DFT results

| crystal | space group | theory | result | experiment |
|---|---|---|---|---|
| zincblende MgS | - | LDA | lattice constant a 5.593 Å | a = 5.62 Å (zincblende) |
| LiMgVO4 | Cmcm | HSE06 | lattice constant a 5.630 Å; lattice constant b 8.567 Å; lattice constant c 6.213 Å | a = 5.628, b = 8.612, c = 6.238 Å (293 K, diffraction, on the paper's own axes) |
| LiInS2 | Pna21 | rev-vdW-DF2 | lattice constant a 6.930 Å; lattice constant b 8.063 Å; lattice constant c 6.535 Å | a = 6.887, b = 8.05, c = 6.474 Å (diffraction, on the paper's own axes) |
| rocksalt SrTe | - | HSE06+D3 | lattice constant a 6.563 Å | a = 6.65 Å (rock salt) |
| Na2Ti3O7 | P2_1/m | r2SCAN+D3 | lattice constant a 8.493 Å; lattice constant b 3.777 Å; lattice constant c 9.093 Å; cell angle β 101.81 degrees | - |
| Ba2BiInS5 | Cmc2_1 | B3LYP | lattice constant a 4.231 Å; lattice constant b 18.895 Å; lattice constant c 13.186 Å | a = 4.253, b = 18.252, c = 12.685 Å (293 K, diffraction, on the paper's own axes) |
| MnNb2O6 | Pbcn | PBEsol | lattice constant a 14.253 Å; lattice constant b 5.715 Å; lattice constant c 5.043 Å | a = 14.424, b = 5.761, c = 5.084 Å (diffraction, on the paper's own axes) |
| trigonal Te | - | r2SCAN+D3 | lattice constant a 4.479 Å; lattice constant c 5.932 Å | a = 4.457, c = 5.929 Å (hexagonal (A8), 293 K) |
| pyrite-type PtSb2 | Pa-3 | B3LYP | lattice constant a 6.599 Å | a = 6.43 Å (powder X-ray diffraction with silicon standard) |
| CuInTe2 | I-42d | HSEsol | lattice constant a 6.170 Å; lattice constant c 12.372 Å | a = 6.179, c = 12.36 Å (tetragonal) |
| YCl3 | C2/m | LDA | lattice constant a 6.765 Å; lattice constant b 11.621 Å; lattice constant c 6.150 Å; cell angle β 111.29 degrees | a = 6.92, b = 11.94, c = 6.44 Å (diffraction, on the paper's own axes) |
| KTiO(AsO4) | Pna2_1 | revPBE | lattice constant a 13.466 Å; lattice constant b 6.739 Å; lattice constant c 11.021 Å | a = 13.103, b = 6.558, c = 10.746 Å (293 K, diffraction, on the paper's own axes) |